[r²SCAN+U] ZnMn2GeO6 (space group #146): linear pressure coefficient of Eg = -8.8 meV/GPa, calculated volume deformation potential of the band gap aV = 1.53 eV, calculated slope of the minimum direct gap vs. ln(V/V0) = 1.70 eV, logarithmic volume derivative of the magnetic moment = 0.18, bulk modulus = 174 GPa
[DFT (r2SCAN)] AcBiSnO6 (space group #163): linear pressure coefficient of Eg = 33.2 meV/GPa, calculated volume deformation potential of the band gap aV = -3.89 eV, calculated slope of the minimum direct gap vs. ln(V/V0) = -3.44 eV, bulk modulus = 117 GPa
[DFT (r2SCAN)] Ga4SnO7 (space group #31): linear pressure coefficient of Eg = 21.0 meV/GPa, calculated volume deformation potential of the band gap aV = -0.88 eV, calculated slope of the minimum direct gap vs. ln(V/V0) = -1.72 eV, bulk modulus = 41.9 GPa
[r²SCAN+rVV10] Ba2MgGa2As4 (space group #12): linear pressure coefficient of Eg = -3.4 meV/GPa, calculated volume deformation potential of the band gap aV = 0.16 eV, calculated slope of the minimum direct gap vs. ln(V/V0) = -1.06 eV, bulk modulus = 48.2 GPa
[DFT (r2SCAN)] RaSnO3 (space group #221): linear pressure coefficient of Eg = 81.6 meV/GPa, calculated volume deformation potential of the band gap aV = -12.4 eV, calculated slope of the minimum direct gap vs. ln(V/V0) = -11.4 eV, bulk modulus = 152 GPa
[DFT (r2SCAN)] PtSbAs (space group #198): linear pressure coefficient of Eg = 30.8 meV/GPa, calculated volume deformation potential of the band gap aV = -4.09 eV, calculated slope of the minimum direct gap vs. ln(V/V0) = -1.61 eV, bulk modulus = 133 GPa
[DFT (r2SCAN)] γ-trilithium phosphate: linear pressure coefficient of Eg = 82.2 meV/GPa, calculated volume deformation potential of the band gap aV = -6.27 eV, calculated slope of the minimum direct gap vs. ln(V/V0) = -6.35 eV, bulk modulus = 76.3 GPa
[DFT (r2SCAN)] CsCuZrS3 (space group Cmcm): linear pressure coefficient of Eg = -10.0 meV/GPa, calculated volume deformation potential of the band gap aV = 0.41 eV, calculated slope of the minimum direct gap vs. ln(V/V0) = 0.41 eV, bulk modulus = 40.8 GPa
[r²SCAN+rVV10] C13H24OS2 (space group #4): linear pressure coefficient of Eg = 16.6 meV/GPa, calculated volume deformation potential of the band gap aV = -0.19 eV, calculated slope of the minimum direct gap vs. ln(V/V0) = -0.18 eV, bulk modulus = 11.3 GPa
[r²SCAN+rVV10] Ba5SnS6 (space group #12): linear pressure coefficient of Eg = -93.1 meV/GPa, calculated volume deformation potential of the band gap aV = 4.50 eV, calculated slope of the minimum direct gap vs. ln(V/V0) = 4.30 eV, bulk modulus = 48.3 GPa
[DFT (r2SCAN)] silver(I) fluoride (space group #194): linear pressure coefficient of Eg = 1.1 meV/GPa, calculated volume deformation potential of the band gap aV = -0.06 eV, calculated slope of the minimum direct gap vs. ln(V/V0) = -1.29 eV, bulk modulus = 61.1 GPa; vs experiment: AgF (6-coordinated, Fm-3m): bulk modulus 61 GPa
[DFT (r2SCAN)] La4O4Te3 (space group #38): linear pressure coefficient of Eg = -5.1 meV/GPa, calculated volume deformation potential of the band gap aV = 0.36 eV, bulk modulus = 71.4 GPa
[r²SCAN+U] MnAsO4·H2O (space group #15): linear pressure coefficient of Eg = -17.9 meV/GPa, calculated volume deformation potential of the band gap aV = 1.04 eV, calculated slope of the minimum direct gap vs. ln(V/V0) = 0.88 eV, logarithmic volume derivative of the magnetic moment = 0.12, bulk modulus = 57.9 GPa
[r²SCAN+rVV10] C6H2Cl3OTl (space group #15): linear pressure coefficient of Eg = -117 meV/GPa, calculated volume deformation potential of the band gap aV = 1.69 eV, calculated slope of the minimum direct gap vs. ln(V/V0) = 0.73 eV, bulk modulus = 14.4 GPa
[r²SCAN+U] Mg2MnF6 (space group P-31m): linear pressure coefficient of Eg = -8.7 meV/GPa, calculated volume deformation potential of the band gap aV = 0.81 eV, calculated slope of the minimum direct gap vs. ln(V/V0) = 0.81 eV, logarithmic volume derivative of the magnetic moment = 0.00, bulk modulus = 93.2 GPa
[DFT (r2SCAN)] InNb(PO4)2 (space group C2/m): linear pressure coefficient of Eg = -214 meV/GPa, calculated volume deformation potential of the band gap aV = 4.67 eV, calculated slope of the minimum direct gap vs. ln(V/V0) = 5.14 eV, bulk modulus = 21.8 GPa
[r²SCAN+rVV10] C14H10N2O5Zn (space group #13): linear pressure coefficient of Eg = -99.0 meV/GPa, calculated volume deformation potential of the band gap aV = 1.68 eV, calculated slope of the minimum direct gap vs. ln(V/V0) = 1.28 eV, bulk modulus = 17.0 GPa
[r²SCAN+rVV10] MgCd4Se5 (space group #82): linear pressure coefficient of Eg = 50.0 meV/GPa, calculated volume deformation potential of the band gap aV = -2.67 eV, calculated slope of the minimum direct gap vs. ln(V/V0) = -2.67 eV, bulk modulus = 53.3 GPa
[DFT (r2SCAN)] SrLaO2(O2) (space group #8): linear pressure coefficient of Eg = -43.7 meV/GPa, calculated volume deformation potential of the band gap aV = 2.74 eV, calculated slope of the minimum direct gap vs. ln(V/V0) = 3.48 eV, logarithmic volume derivative of the magnetic moment = 0.02, bulk modulus = 62.7 GPa
[r²SCAN+U] NaMnCrF6 (space group #150): linear pressure coefficient of Eg = -38.9 meV/GPa, calculated volume deformation potential of the band gap aV = 2.22 eV, calculated slope of the minimum direct gap vs. ln(V/V0) = 2.27 eV, logarithmic volume derivative of the magnetic moment = 0.03, bulk modulus = 57.0 GPa
[r²SCAN+rVV10] Ba3Ag2Te4 (space group #12): linear pressure coefficient of Eg = -47.8 meV/GPa, calculated volume deformation potential of the band gap aV = 1.69 eV, calculated slope of the minimum direct gap vs. ln(V/V0) = -0.07 eV, bulk modulus = 35.4 GPa
[DFT (r2SCAN)] PdP3O9 (space group #2): linear pressure coefficient of Eg = 4.9 meV/GPa, calculated volume deformation potential of the band gap aV = -0.13 eV, logarithmic volume derivative of the magnetic moment = 0.02, bulk modulus = 25.9 GPa
[r²SCAN+U] CrTi2(PO4)3 (space group C2/c): linear pressure coefficient of Eg = -2.4 meV/GPa, calculated volume deformation potential of the band gap aV = 0.33 eV, calculated slope of the minimum direct gap vs. ln(V/V0) = 0.33 eV, logarithmic volume derivative of the magnetic moment = 0.25, bulk modulus = 138 GPa
[r²SCAN+rVV10] h-boron nitride (space group #194): linear pressure coefficient of Eg = -145 meV/GPa, calculated volume deformation potential of the band gap aV = 5.00 eV, calculated slope of the minimum direct gap vs. ln(V/V0) = 4.50 eV, bulk modulus = 34.6 GPa; vs experiment: pressure slope of the gap -36 meV/GPa (for the indirect gap, from the optical absorption edge), bulk modulus 27.4 GPa (hexagonal layered, AA' stacking, 300 K, high-pressure powder XRD in diamond anvil cell)